Formula; Space group; System; Functional; Remark; Result; measured
HfGeSiO₆; P2; -; PBEsol; -; formation energy from the elements -2.48 eV atom⁻¹; -
InSc₅N₆; Cm; -; r2SCAN; -; "theoretical density 4.280 g/cm3; mean NN distance 2.148 angstrom; lattice parameter along the a axis 11.16 angstrom; b-axis length 3.729 angstrom; unit-cell edge length c 7.902 angstrom; conventional unit cell angle β 90.28 deg"; -
NiCO₃; R3̄c; -; LDA+U; -; maximum atom-resolved spin moment 1.667 μB; ordered moment = 1.9 μB (for Ni, at 4.5 K, by neutron diffraction, on a powder)
PbGeBi2; R3m; -; LDA; -; "DOS within ~0.2 eV of EF 0.572 states/eV per atom; Fermi velocity averaged over the Fermi surface 8.729 10⁵ m/s"; -
ordered Ge₀.₁Si₀.₉; R3m; -1.6% uniaxial strain along [0001]; GFN1-xTB (tight binding); -; theoretical minimum direct band gap 1.022 eV; -
Fe₃PtNi₈; Pmmm; +3% biaxial strain in the (100) plane; PET-OMat-S (machine-learned potential); -; V/N 11.8 Å^3/atom; -
Sr₄Nb₂O₉; P3̄m1; on the lattice of Ba4Nb2O9; r2SCAN; -; electron effective mass 0.84 m₀; -
LaYAl₂O₆; R32; +1.8% shear strain between [1-100] and [0001]; MACE-MPA-0+D3(BJ) (machine-learned potential); -; "E(ε) − E(0) 0.447 meV per atom; shear stress τ 1.581 GPa"; -
CaIn₂Si₂; P4mm; +1.5% uniaxial strain along [001]; PBEsol; -; V/N 27.3 Å^3/atom; -
In4P2AsSb; Pmm2; -; PBE; -; longest center-to-vertex distance in the Sb coordination polyhedron 2.813 angstrom; -
Ni₃Ag₃Ga₂; Pmmm; -; PBE; -; V/N 14.3 Å^3/atom; -
LaScSe₃; P3m1; -; PBE; -; formation energy from the elements -1.71 eV atom⁻¹; -
tetragonal spinel LiZnNbO4; P4322; -; LAK; doubtful: it includes the strain energy of another functional's geometry; formation energy from the elements -2.44 eV atom⁻¹; -
Sr₃Ti₂SnO₉; P4/mmm; -; PBE; doubtful; harmonic mean of the directional hole effective masses 1.179 m₀; -
Hf2N2S; P63/mmc; -4.5% biaxial strain in the (0001) plane; r²SCAN+rVV10; -; harmonic mean of the directional hole effective masses 0.427 m₀; -
TaPtS₂Se₂; P3̄m1; +1% biaxial strain in the (0001) plane; PBE+D3(BJ); -; "DOS within ~0.2 eV of EF 0.348 states/eV per atom; E(ε) − E(0) 2.217 meV per atom; average in-plane normal stress (+ tensile, − compressive) 1.847 GPa"; -